DFT-PBEsol predicts that SnPbGa<sub>2</sub>Rb<sub>2</sub> (P4mm, #99) has a calculated electronic band gap of 0.00 eV. hybrid DFT (HSE06) gives Sn<sub>3</sub>Ba<sub>8</sub>GeP<sub>8</sub> (P1, #1) (-0.8% biaxial strain in the (001) plane) a calculated electronic band gap of 0.84 eV. evGW0@r2SCAN predicts that SnZnAg<sub>2</sub>S<sub>4</sub> (Ama2, #40) has a calculated electronic band gap of 0.99 eV. HSE03 predicts that Sc2In3AlN6 (P3m1) has a calculated electronic band gap of 1.92 eV. DFT (r2SCAN) gives beta-SnS (+2% biaxial strain in the (010) plane, other dimensions held) a calculated electronic band gap of 0.90 eV. Measurements on unstrained SnS (orthorhombic (GeS-type, Pnma)) find a band gap of 1.16 eV (single crystal, 20 K, x-polarised optical absorption). GW (G0W0 from PBE) gives β-InSe (P6<sub>3</sub>/mmc, #194) a calculated electronic band gap of 1.10 eV. Measurements on it find a band gap of 1.28 eV. B3PW91 gives BiSb<sub>3</sub>P<sub>4</sub>O<sub>4</sub> (P1, #1) a calculated electronic band gap of 1.38 eV. MS-PBEl gives Sc<sub>5</sub>Sb (Cmmm, #65) (at 2 GPa) a calculated electronic band gap of 0.00 eV. SCAN0 predicts that Al<sub>2</sub>CaSe<sub>2</sub>S<sub>2</sub> (P-4, #81) has a calculated electronic band gap of 5.60 eV. DFT-PBEsol predicts that MoTaAsP (Imm2, #44) has a calculated electronic band gap of 0.00 eV. revM06 gives chalcopyrite ZnGeP<sub>2</sub> (-1.5% biaxial strain in the (110) plane) a calculated electronic band gap of 3.11 eV. Experimentally, unstrained ZnGeP2 (I-42d) has a band gap of 2.2 eV. DFT-PBEsol predicts that Li<sub>12</sub>As<sub>2</sub>BiP (Imm2, #44) (-3.6% uniaxial strain along [010], other dimensions held) has a calculated electronic band gap of 0.33 eV. hybrid DFT (HSE06) predicts that PbRb<sub>2</sub>Cl<sub>4</sub> (C2/m, #12) (remark: doubtful: it relaxed to a cell whose proportions differ from the given one's by over 8%) has a calculated electronic band gap of 4.35 eV. r2SCAN+rVV10 predicts that TiCr2 (Fd-3m) (at 8 GPa) has a calculated electronic band gap of 0.00 eV. HSE06+D3(BJ) gives C<sub>10</sub>H<sub>10</sub>Cl<sub>4</sub>N<sub>2</sub>Pt (C2/m, #12) (at 6 GPa) a calculated electronic band gap of 2.16 eV. DFT (LDA) predicts that 6H-Ta<sub>2</sub>Ba<sub>4</sub>O<sub>9</sub> (P6<sub>3</sub>/m, #176) (at 4 GPa) has a calculated electronic band gap of 4.02 eV. N12-SX gives Ga<sub>3</sub>NbTa<sub>4</sub> (I4/mmm, #139) a calculated electronic band gap of 0.00 eV. TM predicts that Ti<sub>3</sub>Y<sub>5</sub>N<sub>8</sub> (I4/mmm, #139) (C2/m order with 58% unlike pairs) has a calculated electronic band gap of 0.00 eV. HSE06+D3 predicts that Ne (Fm-3m, #225) has a calculated electronic band gap of 14.71 eV. Experimentally, Ne (Fm-3m) has a band gap of 21.58 eV (at an unstated temperature, by optical transmission, on a film). HSEsol gives PtCoCd<sub>2</sub>N (P4/mmm, #123) a calculated electronic band gap of 0.00 eV. DFT (r2SCAN) predicts that PbBa<sub>2</sub>Br<sub>3</sub>I<sub>3</sub> (P-6, #174) has a calculated electronic band gap of 3.28 eV. DD-r2SCANH predicts that InSiO3 (P-31m) (on the lattice of InGeO3) has a calculated electronic band gap of 3.45 eV. GW (G0W0 from PBEsol) predicts that InGaAl8As4P6 (Pm) (+1.5% biaxial strain in the (001) plane) has a calculated electronic band gap of 1.96 eV. HSE06+D3(BJ) gives C<sub>7</sub>H<sub>8</sub>N<sub>4</sub>Te (P2<sub>1</sub>, #4) a calculated electronic band gap of 2.26 eV. hybrid DFT (HSE06) gives NaCl-type InSb a calculated electronic band gap of 0.00 eV. In the lab, InSb (sphalerite, F-43m) shows a band gap of 0.18 eV (at Γ). rev-vdW-DF2 gives MoTe<sub>2</sub> (P6<sub>3</sub>mc, #186) (on the lattice of ZrTe2) a calculated electronic band gap of 0.00 eV. As measured, unstrained MoTe2 (2H, P63/mmc) has a band gap of 0.86 eV (300 K, near-infrared transmission in diamond anvil cell). hybrid DFT (HSE06) predicts that AlW<sub>6</sub>Nb (R-3m, #166) has a calculated electronic band gap of 0.00 eV. PBEsol+SOC predicts that NiCuLuBaO<sub>5</sub> (P4mm, #99) has a calculated electronic band gap of 0.00 eV. DFT (r2SCAN) predicts that ordered In<sub>1.5</sub>Ga<sub>2.5</sub>C<sub>3</sub> (Pm, #6) has a calculated electronic band gap of 0.00 eV. HISS predicts that rock-salt PbTe has a calculated electronic band gap of 1.27 eV. In experiments on it, the band gap is 0.31 eV (rock salt, 300 K). HSEsol gives monoclinic Ga<sub>2</sub>Se<sub>3</sub> a calculated electronic band gap of 2.00 eV. As measured, Ga2Se3 (Cc) has a band gap of 1.98 eV (β, 300 K, electrical). HSE06+D3(BJ) predicts that GeBiSe (C2/m, #12) has a calculated electronic band gap of 0.24 eV.